Calculated properties

CoCu in P-6m2, No. 187, (11-20) surface plane, 3.7 Å film by PW91 → work function 4.18 eV
ordered HfSSe0.5Te0.5 in Pm, No. 6, sheet, 2 layers by DFT (LDA) (remark: doubtful) → work function 5.21 eV
rock-salt InN in Fm-3m, No. 225, (001) surface plane, 11.8 Å film by RPBE → work function 4.06 eV
Au2Ca2Pb in P4/mbm, No. 127, (100) surface plane, 3.9 Å film by DFT (LDA) → work function 3.53 eV
MnS in Fm-3m, (110) surface, 5.1 Å film by DFT (LDA) → work function 4.63 eV
PdPtSi2 in Pmc21, No. 26, (010) surface plane, 18.2 Å film by DFT-PBE → work function 4.77 eV
rock-salt ScN in Fm-3m, (001) surface, 8.9 Å film by DFT-PBEsol → work function 3.56 eV
PdPtTe2 in C2/m, No. 12, (001) surface plane, 6.8 Å film by DFT-PBEsol → work function 4.53 eV
4H-Ge in P63/mmc, No. 194, (0001) surface plane, 20.0 Å film, hydrogen-capped by DFT-PBE → work function 4.32 eV
AuMg3 in P63/mmc, No. 194, (0001) surface plane, 17.0 Å film by r2SCAN+rVV10 → work function 3.40 eV
TaW in Cmmm, (100) surface, 9.6 Å film by DFT-r2SCAN → work function 3.98 eV
CoNiSi4, (100) film, about 8 Å thick ({110} on the underlying cubic axes), with Ru for the outermost Co by DFT (LDA) → work function 5.07 eV
Heusler Fe2SnTi, (110) surface plane, 10.5 Å film by DFT-PBEsol (remark: doubtful) → work function 4.46 eV
HfSe3SnTe in Cm, No. 8, sheet, 1 layer by DFT (LDA) (remark: doubtful) → work function 5.66 eV
NbSe2 in P63/mmc, sheet, 3 layers by PBE+D3(BJ) → work function 5.56 eV [measured: NbSe2 (P63/mmc): work function = 5.9 eV]
orthorhombic TiNiSi in Pnma, (100) surface, 12.2 Å film by DFT-r2SCAN → work function 4.78 eV
PdPtSi in I-4m2, No. 119, (100) surface plane, 8.1 Å film by DFT-PBE → work function 4.98 eV
GeSiTi in Fdd2, No. 43, (100) surface plane, 6.1 Å film by BLYP → work function 3.74 eV
Ge2Si2TaW in C2/m, No. 12, (100) surface plane, 16.4 Å film by DFT-r2SCAN → work function 4.39 eV
ClFe2P, Si dopant on a P site in a sheet, 11.1% Si by DFT (LDA) (remark: doubtful) → work function 5.50 eV
Al5Cu3Ni2 in Cm, No. 8, (010) surface plane, 4.0 Å film by DFT-PBEsol → work function 4.61 eV
AsCo2Ga, (001) film, about 9 Å thick (on the ordered crystal's own axes), with Fe for the outermost Co by DFT-PBEsol → work function 4.38 eV
NiAl2 in P21/m, (010) surface, 4.2 Å film by DFT-PBE → work function 4.41 eV
ordered Sn0.75Si0.25 in I-42d, No. 122, (110) surface plane, 5.6 Å film by DFT (LDA) → work function 4.55 eV
HfTe2 in P-3m1, No. 164, sheet, 2 layers by DFT (LDA) → work function 5.00 eV
CuZn in R-3m, No. 166, (10-10) surface plane, 6.0 Å film by WC → work function 4.30 eV
1H-AlCaSi in P-6m2, No. 187, (11-20) surface plane, 8.4 Å film by DFT-PBE → work function 4.12 eV
B19 TiAu in Pmma, (110) surface, 6.1 Å film by RPBE → work function 3.84 eV
L12 MnNi3 in Pm-3m, No. 221, (111) surface plane, 4.0 Å film by DFT-PBE → work function 4.61 eV
In4K in I4/mmm, No. 139, (100) surface plane, 9.9 Å film by DFT (LDA) → work function 3.71 eV
CoNi in R-3m, No. 166, (10-10) surface plane, 4.2 Å film by DFT-PBEsol → work function 4.79 eV
PdPtSTe in R3m, No. 160, sheet, 2 layers by r2SCAN+D3(BJ) (remark: doubtful) → work function 5.74 eV